Simulation summary

Ga5In2N5Sb2 in R3m
functional: r2SCAN meta-GGA
formation enthalpy: -0.2 eV atom⁻¹

CrBaS2 in P4/nmm, +1.5% (001) biaxial strain
functional: r2SCAN+SOC
DOS within ~0.2 eV of EF: 0.140 states/eV per atom
highest spin moment of any atom: 3.643 Bohr magnetons
maximum on-site orbital magnetic moment (absolute value): 0.020 Bohr magnetons

Ti2Ba2O5 in Pmmm
functional: mBEEF
remark: doubtful: it includes the strain energy of another functional's geometry
formation enthalpy: -3.1 eV atom⁻¹

Cu2Bi2O7 in C2/m
functional: WC
theoretical band gap Eg: 0.0 eV

Hg2U in P6/mmm, +3.6% equibiaxial strain in (0001), other strain components zero
functional: DFT (PBEsol)
remark: without LO-TO splitting
top zone-centre optical mode: 96 cm^-1

CdCaAs in C2/m
functional: DFT (PBEsol)
formation enthalpy: -0.7 eV atom⁻¹

La3Ni2O6 in I4/mmm
functional: DFT (PBEsol)
cell volume per atom: 13 Å³/atom
experimental value: volume 13.83 Å³/atom (298 K, diffraction)

Sr4In2Zn6Sn3Ge5 in Fmm2, -0.75% biaxial strain in the (001) plane
functional: r2SCAN+rVV10
E_strain: 0.999 meV per atom
mean in-plane stress σ∥ (positive = tensile): -0.969 GPa

calcium zirconate (CaZrO3) in R-3c
functional: WC
theoretical minimum direct band gap: 3.890 eV

Nb11Ta in Cmmm, at 9 GPa
functional: HSE06 hybrid DFT
cell volume per atom: 17 Å³/atom

SnGeSe2 in Fd-3m
functional: PET-OMAD-S (machine-learned potential)
cell volume per atom: 24 Å³/atom

Sr2CrTaO6 in P4/mcc
functional: r2SCAN meta-GGA
remark: not the ground state
theoretical density: 6.762 g/cm3
nearest-neighbor distance averaged over all atoms: 2.111 Å
lattice parameter a: 5.553 Å
lattice parameter c: 8.031 Å

Ni8Pd2CoMn in P-1, +2.4% equibiaxial strain in (001), other strain components zero
functional: HSE06 hybrid DFT
net magnetization: 1.2 μB/atom

InPt4La2Si3 in P-4m2, +2% (001) biaxial strain
functional: r2SCAN meta-GGA
lattice parameter a: 4.422 Å
lattice parameter c: 10.03 Å
theoretical density: 10.65 g/cm3
nearest-neighbor distance averaged over all atoms: 2.645 Å
shortest In–neighbor distance in the first coordination shell: 2.638 Å
longest In–neighbour distance in the first coordination sphere: 2.638 Å

Sn3Hf2S4Se6 in P3m1, +1.5% (0001) biaxial strain
functional: TASK
theoretical band gap Eg: 1.4 eV

SnCuAg2 in Fm-3m
functional: DFT-LDA
formation enthalpy: 0.1 eV atom⁻¹